Simulation summary

| Crystal | Space group | System | Method | Remark | Result | lab value |
|---|---|---|---|---|---|---|
| hcp elemental ruthenium | P6_3/mmc, No. 194 | - | EAM (force field) | - | volume 13.6 A^3/atom | volume 13.57 Å³/atom (diffraction) |
| beta-gallium sesquiselenide | - | (010) biaxial strain, ε = +4.5% | DFT (PBEsol) | - | E(ε) − E(0) 23.24 meV atom⁻¹; ⟨σ∥⟩ (tension positive) 3.139 GPa | - |
| tetragonal Zn4As2IBr | I-4, No. 82 | (100) biaxial strain, ε = +1.6% | DFT (LDA) | - | calculated energy band gap 1.05 eV | - |
| trigonal Ta4VC2N3 | P3m1, No. 156 | - | DFT (LDA) | - | density of states within about 0.2 eV of the Fermi energy 0.469 states/eV per atom | - |
| trigonal RbLaPbF6 | P3, No. 143 | - | hybrid DFT (HSE06) | - | heat of formation -3.39 eV atom⁻¹ | - |
| tetragonal CuAl3P2Se2 | P-4m2, No. 115 | - | PET-OMAD-S (machine-learned potential) | - | heat of formation -0.59 eV atom⁻¹ | - |
| rhombohedral InGa3AlSb5 | R3m, No. 160 | - | DFT (r2SCAN) | - | heat of formation -0.22 eV atom⁻¹ | - |
| RbZnBiF6 | P312 | - | DFT (r2SCAN) | - | lowest zone-centre optic mode frequency (negative when imaginary) -66.38 1/cm; direction-averaged optical dielectric constant 2.203; directionally averaged long-wavelength refractive index 1.484; birefringence Δn (ne − no) -0.103 | - |
| B19 MoRh | Pmma, No. 51 | [010] axis strained uniaxially by -1.2% | DFT (r2SCAN) | without LO-TO splitting | highest phonon wavenumber at q = 0 (without LO–TO splitting) 218 1/cm | - |
| hexagonal SrAg4Zn | P-6m2, No. 187 | - | optB88-vdW | doubtful | density of states within about 0.4 eV of the Fermi energy 0.379 states/eV per atom | - |
| Sc2Ni2GeSi | P-6m2 | - | hybrid DFT (HSE06) | - | calculated energy band gap 0.00 eV | - |
| rhombohedral InGa3BBi5 | R3m, No. 160 | - | DFT (LDA) | - | density of states within about 0.2 eV of the Fermi energy 0.126 states/eV per atom | - |